{"formula": "Mg2ScTaO6", "sg": "P-1", "xc": "r2SCAN+rVV10", "theoretical electronic band gap [eV]": 4.59}
{"formula": "mercury tungsten oxide Hg₂WO₄", "sg": "C2/c", "xc": "r2SCAN+rVV10", "formation energy [eV/atom]": -1.50, "measured": "Hg2WO4 (phase not stated): formation enthalpy -958 kJ/mol (298 K)"}
{"formula": "Cu₃TaTe₃Se", "sg": "R3m", "xc": "DFT-r2SCAN", "remark": "without LO-TO splitting", "highest-frequency Γ mode without LO–TO splitting [cm^-1]": 268}
{"formula": "sodium magnesium arsenide NaMg₅As", "sg": "P4/nmm", "xc": "r2SCAN+rVV10, from the Fermi surface", "mean plasma frequency [eV]": 4.19}
{"formula": "InGa5", "sg": "I-4m2", "xc": "DFT-r2SCAN", "net magnetic moment μ [μ_B/atom]": 0.00}
{"formula": "Pt-Cu compound PtCu", "sg": "P6₃/mmc", "xc": "DFT-r2SCAN", "formation energy [eV/atom]": -0.17}
{"formula": "barium hafnium titanium oxide Ba₄Hf₃TiO₁₂", "sg": "Im3̄m", "xc": "DFT-r2SCAN", "cell volume per atom [Å3/atom]": 14.1}
{"formula": "potassium zinc tin arsenide KZn₄SnAs₂", "sg": "P6̄m2", "xc": "DFT-r2SCAN", "cell volume per atom [Å3/atom]": 22.8}
{"formula": "AlTiTaO6", "sg": "P312", "xc": "DFT-r2SCAN", "remark": "without LO-TO splitting", "highest-frequency Γ mode without LO–TO splitting [cm^-1]": 832}
{"formula": "lead tungsten oxide Pb₂WO₅", "sg": "Cc", "xc": "DFT-r2SCAN", "theoretical minimum direct energy gap [eV]": 3.08, "measured": "Pb2WO5 (C2/c): band gap 3.4 eV (powder, UV/Vis reflectance edge)"}
{"formula": "lithium samarium copper arsenide Li₂SmCuAs₂", "sg": "P6₃mc", "xc": "DFT-HSE06", "remark": "4f levels left out", "theoretical minimum direct energy gap [eV]": 1.49}
{"formula": "MgSc₂Te₂I₄", "sg": "C2/m", "xc": "r2SCAN+rVV10", "highest hole effective mass in any crystal direction [m₀]": 13.63, "splitting between the top two valence bands at the VBM [eV]": 0.27, "minimum energy separation to the next conduction band for states near the CBM [eV]": 0.25, "smallest energy separation to the next band among states near the valence band maximum [eV]": 0.18, "smallest effective mass of holes parallel to the layers [m₀]": 0.24, "ratio of largest to smallest in-plane hole effective mass": 5.9}
{"formula": "bismuth cadmium telluride Bi₄CdTe₇", "sg": "P3̄m1", "xc": "r2SCAN+rVV10", "mass density [g/cm³]": 7.55, "E_compound − E_competing phases [meV per atom]": 10, "cohesive energy (E_coh) [eV/atom]": 2.72}
{"formula": "Cs2TeF6", "sg": "Fm-3m", "xc": "r2SCAN+rVV10", "formation energy [eV/atom]": -2.63}
{"formula": "Er-Ga compound ErGa₄", "sg": "Imma", "xc": "DFT-PBEsol", "mean linear thermal expansion coefficient at 300 K (full QHA, PBEsol) [ppm/°C]": 20.1, "proportion of the expansion from γ > 0 modes offset by γ < 0 modes at 300 K in PBEsol [%]": 0.0, "mean linear CTE mismatch vs 21 × 10⁻⁶/K at 300 K (PBEsol) [ppm/°C]": 2.9}
{"formula": "ArAs2", "sg": "P63/mmc", "xc": "DFT-HSE06", "theoretical electronic band gap [eV]": 2.28}
{"formula": "Sr-Mg-Hg compound Sr₂Mg₂Hg", "sg": "Immm", "xc": "DFT-r2SCAN", "net magnetic moment μ [μ_B/atom]": 0.00}
{"formula": "Sc-Tc-Rh compound Sc₂TcRh", "sg": "Fm3̄m", "xc": "DFT-r2SCAN", "cell volume per atom [Å3/atom]": 16.6}
{"formula": "yttrium aluminum carbide YAlC", "sg": "Cmcm", "xc": "r2SCAN+rVV10", "mass density [g/cm³]": 4.35, "cohesive energy (E_coh) [eV/atom]": 5.79, "electronic DOS g(EF) [per eV per atom]": 0.123}
{"formula": "HfNiSb", "sg": "F-43m", "xc": "DFT-r2SCAN", "mass density [g/cm³]": 10.64, "cohesive energy (E_coh) [eV/atom]": 5.09, "electronic DOS g(EF) [per eV per atom]": 0.488}
{"formula": "ordered Ba₀.₅Sr₀.₅Br₂", "sg": "Pmc2₁", "xc": "DFT-r2SCAN", "high-frequency dielectric constant": 3.47}
{"formula": "Dy-Pd-Ga compound DyPd₂Ga", "sg": "Fm3̄m", "xc": "DFT-r2SCAN", "formation energy [eV/atom]": -0.83}
{"formula": "RbAlTiO4", "sg": "Pmm2", "xc": "DFT-r2SCAN", "theoretical minimum direct energy gap [eV]": 3.65}
{"formula": "Ca₂ThSb₂I₂", "sg": "R3̄m", "case": "carriers: electrons", "xc": "a calculation of masses (PBEsol's bands fitted to HSE06's, without spin-orbit coupling)", "smallest HSE06-calculated vertical energy difference between the electron band and the next band near the CB edge [eV]": 1.51, "HSE06 minimum same-k energy spacing from the lowest conduction band to the next near the conduction band minimum (up to 5 eV) [eV]": 1.51}